When a sheet of BAs is calculated with WC, the calculated min. direct gap is 0.878 eV. We ran PBE+D3(BJ) on AlB5N6 (No. 155) (-1.6% axial strain in the [11-20] direction) and found that its calculated min. direct gap is 3.909 eV. We ran HSE06@PBE on Ga3AlN4 (Pm) (-0.75% biaxial strain in the (001) plane) and found that its calculated min. direct gap is 3.789 eV. In the lab, Ga3AlN4 (alloy, P63mc) shows a band gap of 3.95 eV (film, 106 nm, 300 K, spectroscopic ellipsometry). We ran GW (G₀W₀@PBE) on ordered GeS0.5Se0.5 (No. 31) (biaxially strained by -1.2% in the (010) plane) and found that its calculated min. direct gap is 1.231 eV. As measured, unstrained GeS0.5Se0.5 (alloy, Pnma) has a smallest direct gap of 1.38 eV (polarised absorption and photoreflectance). We ran hybrid DFT (HSE06) on HfZr2TiO8 (Pmm2) and found that its calculated min. direct gap is 4.452 eV. When magnesium germanium nitride (MgGeN2) (No. 166) (+0.8% axial strain in the [0001] direction) is calculated with PBE+D2, the calculated min. direct gap is 2.637 eV. Experiment gives MgGeN2 (Pna21) a band gap of 4.28 eV (film, optical transmittance). We ran DFT (PBE) on TiSiSe4 (No. 3) and found that its calculated min. direct gap is 0.527 eV. We ran DFT (r2SCAN) on Cs2Li2SiO4 (No. 2) ((100) in-plane biaxial strain of -3.6%, no out-of-plane cell relaxation) and found that its calculated min. direct gap is 5.032 eV. When Al5InWO12 (P1) (+0.5% biaxial strain in the (001) plane) is calculated with HSE06@PBE, the calculated min. direct gap is 4.868 eV. When zinc metasilicate (ZnSiO3) (No. 72) is calculated with hybrid DFT (HSE06), the calculated min. direct gap is 5.521 eV. We ran hybrid DFT (HSE06) on ordered W0.5Mo0.5Te2 (No. 187) and found that its calculated min. direct gap is 1.368 eV. We ran GW (G₀W₀@PBE) on rutile germania (No. 136) (12 GPa) and found that its calculated min. direct gap is 4.426 eV. Measurements on GeO2 (rutile, P42/mnm) at ambient pressure find a band gap of 4.68 eV (10 K, optical absorption). We ran DFT (r2SCAN) on tungsten disulphide (WS2) (No. 194) and found that its calculated min. direct gap is 1.963 eV. In experiments on it, the smallest direct gap is 2.0 eV (300 K, A exciton transition energy, exciton binding not added). We ran DFT (LDA) on ordered Sn0.5Si0.5O2 (No. 5) (4 GPa) and found that its calculated min. direct gap is 2.692 eV. We ran PBE+D3(BJ) on Al5P4As (I-4) (-1.2% uniaxial strain along [001]) and found that its calculated min. direct gap is 1.996 eV. When cubic perovskite PbSnO3 (Pm-3m) (at 8 GPa) is calculated with HSE06@PBE, the calculated min. direct gap is 4.130 eV. Experiment gives PbSnO3 (Fd-3m) at ambient pressure a band gap of 2.8 eV (powder, UV-vis diffuse reflectance). We ran DFT (PBE) on LaYO3 (P-3m1) (+1.12% shear strain between [11-20] and [1-100]) and found that its calculated min. direct gap is 3.715 eV. When a sheet of HfSnS2Se2 is calculated with hybrid DFT (HSE06), the calculated min. direct gap is 1.042 eV. We ran HSE06@PBE on MgZn2O3 (No. 156) and found that its calculated min. direct gap is 3.055 eV. As measured, MgZn2O3 (alloy, P63mc) has a band gap of 3.99 eV (film, optical transmission). When ordered HfSn0.5Si0.5O4 (No. 47) is calculated with PBE0@PBE, the calculated min. direct gap is 4.638 eV. We ran B3LYP on ordered CdS0.75Se0.25 (No. 156) and found that its calculated min. direct gap is 1.882 eV. We ran LDA (VWN) on cadmium selenide (CdSe) (No. 154) and found that its calculated min. direct gap is 0.521 eV. As measured, CdSe (hexagonal, P63mc) has a band gap of 1.8 eV. We ran rSCAN on CsRbTeI6 (F-43m) and found that its calculated min. direct gap is 1.782 eV. When ordered In0.5Ga0.5P (No. 156) (biaxially strained by +1.6% in the (0001) plane) is calculated with GW (G₀W₀@PBE), the calculated min. direct gap is 1.076 eV. Experiment gives unstrained In0.5Ga0.5P (alloy, F-43m) a band gap of 1.9 eV (295 K).